1. Ti2Co (I4/mmm), -1.2% uniaxial strain along [110]: GGA-PBEsol mean strain normal to the load axis 0.405 %
2. Ge2N2O (Cmc2_1), +2.25% shear strain between [100] and [010]: rSCAN computed lowest direct band-gap energy E_dir 3.521 eV
3. C8H4N2 (P2_1/c): r2SCAN+D3(BJ) atomic volume 11.0 A^3/atom [observed: volume = 11.77 Å³/atom (293 K, diffraction)]
4. VYSrBaO6 (I-4): LDA+U computed band-gap energy 1.78 eV
5. Ga2PtSrSi (I4mm), at 10 GPa: GGA-PBEsol atomic volume 17.9 A^3/atom
6. Mg2SiO4 (P-3m1), -0.75% uniaxial strain along [1-100]: HSE12s computed band-gap energy 7.09 eV [observed: unstrained Mg2SiO4 (forsterite, Pnma): band gap = 8.4 eV (single crystal)]
7. β-oxygen (O): BEEF-vdW atomic volume 18.5 A^3/atom
8. CH8AsN3O4 (P21/c), at 8 GPa: HSE06+D3 atomic volume 7.4 A^3/atom [observed: CH8AsN3O4 (P21/c) at ambient pressure: volume = 9.58 Å³/atom (295 K, diffraction)]
9. ZrTaV2O6 (R3): WC density of states N(E) averaged over approximately EF ± 0.2 eV 0.596 states/eV per atom, degree of spin polarisation around EF 14.29 %, maximum spin magnetic moment on a single atom 2.021 Bohr magnetons
10. Ga3Al3Rh4Ir2 (Pmmm), +0.8% uniaxial strain along [100]: r2SCAN meta-GGA longest Al–neighbour distance in the first coordination sphere 2.602 Å, mean strain normal to the load axis -0.293 %
11. AlPd2Ni3 (C2/m): r2SCAN meta-GGA atomic volume 12.4 A^3/atom
12. TiAg2S3 (Cc): r2SCAN meta-GGA crystal density 4.399 g/cm^3, mean nearest-neighbor separation 2.343 Å, a-axis lattice constant 6.760 Å, b 12.20 Å, c lattice constant 6.898 Å, interaxial angle β in the conventional cell 107.3 degrees
13. Zr2PtSi2 (Immm): GGA-PBEsol incompressibility 178 GPa
14. TiCaF5 (C2/c): HISS computed band-gap energy 4.84 eV
15. GaGe (F-43m), on the lattice of SnGe: r2SCAN meta-GGA incompressibility 17 GPa
16. W3Se4STe (Cm), at 4 GPa: r2SCAN+rVV10 computed band-gap energy 0.83 eV
17. VCa2O4 (Pbam), spins alternating (010) planes: GGA-PBEsol magnetization M 0.00 μ_B/atom
18. Al2GaIn2P5 (I-4m2): HSE06 hybrid DFT computed band-gap energy 2.21 eV
19. MgPb4Se2Te3 (I4mm): r2SCAN meta-GGA atomic volume 31.3 A^3/atom
20. B19 PtTi, +3% uniaxial strain along [010]: GGA-PBEsol density of states N(E) averaged over approximately EF ± 0.2 eV 1.153 states/eV per atom, mean Fermi velocity ⟨vF⟩ 2.851 10⁵ m/s, energy relative to the unstrained structure 12.97 meV atom⁻¹, stress along the uniaxial loading direction (positive for tension) 8.498 GPa
21. Mn2CoFe3 (C2/m), -1.6% biaxial strain in the (001) plane: MEAM (force field) atomic volume 11.7 A^3/atom
22. ZrSnSe2Te2 (Cm), -1.2% biaxial strain in the (100) plane: rev-vdW-DF2 atomic volume 29.0 A^3/atom
23. Nb2SiC (P6_3/mmc), +2% biaxial strain in the (0001) plane, other dimensions held: OFR2 density of states N(E) averaged over approximately EF ± 0.2 eV 0.349 states/eV per atom, energy relative to the unstrained structure 14.09 meV atom⁻¹, mean biaxial stress (tension positive) 8.189 GPa
24. In2Ga3P4As (Cm), -2% uniaxial strain along [100]: r2SCAN meta-GGA energy relative to the unstrained structure 3.937 meV atom⁻¹, stress along the uniaxial loading direction (positive for tension) -2.707 GPa
25. Sr3Al2O6 (I4/mmm), +1.2% biaxial strain in the (100) plane: r2SCAN meta-GGA electron effective mass 0.60 mₑ
26. PbZnS2 (I-42d): HSE06 hybrid DFT (remark: doubtful: it relaxed to a cell whose proportions differ from the given one's by over 8%) electron effective mass 0.50 mₑ
27. Sr2Ba2Se3Te (Pmmm), -2% biaxial strain in the (001) plane: sX-LDA computed lowest direct band-gap energy E_dir 2.074 eV
28. high-temperature hexagonal Al2BaO4, -2.4% biaxial strain in the (0001) plane: GGA-PBEsol energy relative to the unstrained structure 10.48 meV atom⁻¹, mean biaxial stress (tension positive) -4.791 GPa
29. C5H3BrN2Te2 (P1), at 4 GPa: HSE06+D3 computed band-gap energy 1.74 eV
30. TiTaNbCo (F-43m): DFT-LDA E_form -0.12 eV/atom
31. cuprite (Cu2O), +4.5% shear strain between [110] and [001]: HSE06 hybrid DFT mean nearest-neighbor separation 1.853 Å, d_min(O–first shell) 1.850 Å, longest O–neighbour distance in the first coordination sphere 1.859 Å
32. Cu4Co5Ge2Sb (P3m1): r2SCAN meta-GGA magnetization M 0.54 μ_B/atom